compound & space group & system & method & remark & result & experiment \\
\hline
PtCo2Ge2 & P4/mbm, #127 & - & MACE-MPA-0 (machine-learned potential) & - & average volume per atom 13.0 Å^3/atom & - \\
Sc6AsP2Sb3 & C2/m, #12 & - & HSE12s+SOC & - & average DOS within approximately ±0.4 eV of the Fermi level 0.151 states/eV per atom & - \\
AgPS & Pnma, #62 & - & PET-OMat-S (machine-learned potential) & - & average volume per atom 21.3 Å^3/atom & - \\
Sr2MgCd3 & Cm, #8 & - & r2SCAN & doubtful: two programs disagree under PBEsol & average volume per atom 29.6 Å^3/atom & - \\
RhSn2 & Pnma & - & PBEsol & - & average volume per atom 19.8 Å^3/atom & RhSn2 (I4/mcm): volume = 19.25 Å³/atom (diffraction) \\
CTe2 & Pbcn, #60 & at 1 GPa & GW (G0W0@r2SCAN) & - & calculated smallest direct gap 1.600 eV & - \\
KMg4PAs2 & P4/mmm & - & OFR2 & - & calculated VBM–CBM gap 1.26 eV & - \\
Cs2BaZn2Te4 & C2/m & - & BEEF-vdW & - & formation enthalpy -1.03 eV per atom & - \\